delta-GaSe in P63mc, -2% uniaxial strain along [11-20] | GW (G0W0 from PBEsol) | calculated minimum vertical band gap: 2.083 eV [experiment: GaSe (P63mc): band gap = 2.3 eV (film, 3 layers, 77 K, scanning tunnelling spectroscopy)]
trigonal TiSi2Se6 in P-31m | HISS | cell volume per atom: 20.1 Å3/atom
trigonal KRuF6 in P312 | r2SCAN+SOC | calculated band gap Eg: 2.12 eV
zinc-blende CdO | r2SCAN | lattice thermal conductivity at 300 K, averaged over x, y and z: 16.58 W/(m·K) | directionally averaged lattice thermal conductivity at 300 K without isotope scattering: 17.22 W/(m·K)
orthorhombic MoAl in Cmmm | PBEsol | aggregate shear-wave velocity VS: 3.522 km s⁻¹ | elastic Debye temperature θD: 475.8 K
TaMoVCrC2 in P4mm, -1% uniaxial strain along [110] | r2SCAN (remark: without LO-TO splitting) | highest Γ-point phonon frequency: 698 cm-1
LiAg2NbSe4 in P-42m | optB88-vdW | CBM effective mass: 1.16 m₀
ScCuSe2 in C2/m | PET-OMAD-S (machine-learned potential) | isotropic shear modulus μ (Hill approximation): 30.94 GPa | Young's modulus E in the Hill approximation: 79.24 GPa | Poisson's ratio (Hill): 0.281 | polycrystalline longitudinal elastic wave velocity vl: 4.279 km s⁻¹ | aggregate shear-wave velocity VS: 2.362 km s⁻¹ | elastic Debye temperature θD: 288.9 K
orthorhombic AgHSe in Aem2, +2% biaxial strain parallel to (100) | HSE06+D3(BJ) (remark: doubtful: it relaxed to a cell whose proportions differ from the given one's by over 8%) | calculated minimum vertical band gap: 2.642 eV | strain energy per atom: 0.732 meV per atom | average in-plane stress (tensile positive): 0.277 GPa
orthorhombic Ag2B in Pnnm | r2SCAN | cell volume per atom: 15.2 Å3/atom
cubic NbNiCo4 in F-43m | PBEsol (remark: without LO-TO splitting) | highest Γ-point phonon frequency: 420 cm-1
hexagonal NbNi6Ge in P-6m2 | r2SCAN+rVV10 | electronic density of states near the Fermi level (within about 0.2 eV): 0.415 states/eV per atom
cubic MgPtPdSi in F-43m | HSE06 | c44: 35.06 GPa | Poisson's ratio (Hill): 0.418 | polycrystalline longitudinal elastic wave velocity vl: 4.415 km s⁻¹ | aggregate shear-wave velocity VS: 1.657 km s⁻¹ | elastic Debye temperature θD: 230.0 K
monoclinic NaGaAs in C2/m, -1% biaxial strain parallel to (001) | B3LYP | cell volume per atom: 24.1 Å3/atom
cubic NbCo2Pt in Fm-3m | r2SCAN | density ρ: 12.11 g/cm3 | mean nearest-neighbour distance: 2.625 Å | lattice constant a: 6.061 Å | mean bond length between the Pt site and its 8 nearest neighbours: 2.625 Å
orthorhombic Ca6NiPd2In3 in Cmmm | PET-OMat-S (machine-learned potential) (remark: doubtful: it relaxed to a cell whose proportions differ from the given one's by over 8%) | cell volume per atom: 25.0 Å3/atom
orthorhombic LaVO4 in Pban | r2SCAN (remark: doubtful: differences from other cells or methods may come from unequal k-meshes, smearings or other settings) | linear CTE α_avg (300 K): 7.135 ×10⁻⁶ K⁻¹ | heat-capacity-weighted average of the mode Grüneisen parameters at 300 K: 1.189 [experiment: LaVO4 (P21/c): linear thermal expansion coefficient = 9.74 10⁻⁶/K (303 to 1173 K, high-temperature powder XRD)]
trigonal Li2H6PtO6 in P-3, -2.25% biaxial strain parallel to (0001) | B1WC | calculated minimum vertical band gap: 4.419 eV
LaRh2NiB in P4/mmm | HSE06 | electronic density of states near the Fermi level (within about 0.4 eV): 0.151 states/eV per atom
KBTiO4 in I-4 | PBEsol | formation energy from the elements: -2.71 eV atom⁻¹
tetragonal NbRuNiAl in P4mm | AM05 | formation energy from the elements: -0.40 eV atom⁻¹
trigonal Ag2ZrF6 in P-31m | r2SCAN+D3(BJ)-ATM | min. optical phonon freq. at Γ (imag. as negative): 26.32 cm-1 | orientationally averaged electronic relative permittivity εr,∞: 2.656 | isotropically averaged refractive index n(λ → ∞): 1.630 | ne − no: 0.003
LaCaPtAl in R3m | AM05 (remark: doubtful) | mean carrier speed at the Fermi energy: 2.013 10⁵ m/s
antifluorite K2Te, +3% axial strain in the [001] direction | MN12-SX | calculated minimum vertical band gap: 2.207 eV
rock-salt AlN, -0.5% biaxial strain parallel to (001) | r2SCAN | strain energy per atom: 0.743 meV per atom | average in-plane stress (tensile positive): -2.682 GPa
delta-AuSn, +3% axial strain in the [1-100] direction | HSE06 | calculated band gap Eg: 0.00 eV [experiment: unstrained AuSn (B8_1, P63/mmc): band gap = 0 eV (a metal, no gap)]
trigonal AgInRuH6 in P312 | MACE-MPA-0 (machine-learned potential) | formation energy from the elements: 0.06 eV atom⁻¹
orthorhombic Tl2PdCl3Br in Amm2, -0.8% axial strain in the [001] direction | r2SCAN | lattice constant a: 4.245 Å | lattice parameter b: 10.48 Å | cell parameter along the c axis: 9.979 Å | density ρ: 5.248 g/cm3 | mean nearest-neighbour distance: 2.614 Å | shortest Cl nearest-neighbour distance: 2.317 Å
monoclinic TaNbAs2 in Pc | PET-OMat-S (machine-learned potential) | isotropic shear modulus μ (Hill approximation): 89.70 GPa | Young's modulus E in the Hill approximation: 228.5 GPa | maximum zone-centre phonon frequency ω_max of the modelled cell: 282.0 cm-1 | mixing energy relative to TaAs and NbAs in the I41md structure: 1.472 meV per atom | Poisson's ratio (Hill): 0.274 | polycrystalline longitudinal elastic wave velocity vl: 5.391 km s⁻¹
tetragonal CdGa2Se4 in P-42m | WC | cell volume per atom: 25.3 Å3/atom [experiment: CdGa2Se4 (I-4): volume = 25.28 Å³/atom (diffraction)]
CsAsO3 in Pmmn | PBEsol | maximum zone-centre phonon frequency ω_max of the modelled cell: 913.2 cm-1
orthorhombic Cu2HgGeS2Te2 in Fmm2, ε_biax = +1.6% in the (010) plane, all other strains zero | HSE06 | strain energy per atom: 4.566 meV per atom | average in-plane stress (tensile positive): 1.792 GPa